Simulation summary

At the SevenNet-0 (machine-learned potential) level, Si₄TiW (Amm2) (+1.6% biaxial strain in the (001) plane) shows an E(ε) − E(0) of 4.016 meV per atom and an avg. in-plane stress (+ = tension) of 2.727 GPa. According to SevenNet-l3i5 (machine-learned potential), KLuO₆Sn₂ (Amm2) has a lowest zone-center optical phonon frequency (negative if imaginary) of -40.45 cm^-1. According to GGA-PBEsol, GeInScSe₄ (I4̄m2) (remark: doubtful) has a mean density of states in a window of roughly ±0.2 eV centred on E_F of 0.213 states/eV per atom. At the MACE-MPA-0 (machine-learned potential) level, Ba₂O₆PbSn (P4/mmm) (remark: without LO-TO splitting) shows an ω_max(Γ) of 608 cm^-1. According to PBE0@PBE, AlGaN₂ (R3̄m) (+2% biaxial strain in the (0001) plane) has a theoretical direct band gap of 4.452 eV. At the GGA-PBEsol level, AgMoO3 (Pm-3m) shows a volume per atom of 11.6 Å3/atom. At the GGA-PBE level, erlichmanite (OsS₂) shows a mass density of 9.307 g/cm3, a mean distance to the closest neighbouring atom of 2.308 Å, a cell length a of 5.662 Å and an average nearest-neighbor distance at the 6-coordinate Os site of 2.364 Å. As measured, it has a density of 9.52 g/cm³ (erlichmanite, from X-ray cell) and a = 5.63 Å (C2 (pyrite type), diffraction). At the GFN1-xTB (tight binding) level, 2H-SiC (P63mc) shows a shear modulus (VRH average) of 132.9 GPa, an isotropic Young's modulus in the Voigt–Reuss–Hill (VRH) scheme of 327.2 GPa, a C11 of 396.5 GPa, a C12 of 121.8 GPa, a C13 of 80.00 GPa and a C33 of 469.4 GPa. Experimentally, SiC (phase not stated) has a shear modulus of 190 GPa (ceramic) and a Young's modulus of 420 GPa (fibre). At the GGA-PBEsol level, 6H-SZn (-1.6% biaxial strain in the (0001) plane) shows an E(ε) − E(0) of 5.302 meV per atom and an avg. in-plane stress (+ = tension) of -2.653 GPa. At the GGA-PBEsol level, AlAsIn₂Sb₂ (P3m1) (at 2 GPa) shows a volume per atom of 29.5 Å3/atom. At the optB88-vdW level, Sr2HfSnO6 (I4/m) shows a volume per atom of 13.9 Å3/atom. At the GGA-PBE level, GaInS₃ (C2/m) (+2% biaxial strain in the (100) plane, other dimensions held) shows a theoretical direct band gap of 0.410 eV. Experimentally, unstrained GaInS3 (P61) has a band gap of 2.73 eV (imaging spectroscopic ellipsometry). At the Tersoff (force field) level, wurtzite GeSi (P6₃mc) (-3% uniaxial strain along [11-20]) shows a volume per atom of 20.9 Å3/atom. At the PBE+D3(BJ) level, Sn4S3Se5 (Cm) (-1% biaxial strain in the (100) plane) shows a longest Sn–neighbour distance in the first coordination sphere of 2.714 Å and a strain along the (100) plane normal of 0.979 %. At the WC+SOC level, altaite (PbTe) (+1.5% uniaxial strain along [001], other dimensions held) shows a theoretical energy gap of 0.24 eV. Measurements on unstrained PbTe (rock-salt, Fm-3m) find a band gap of 0.3 eV. According to GGA-PBEsol, CsLiN₂Sn (P4̄m2) has a theoretical energy gap of 0.54 eV.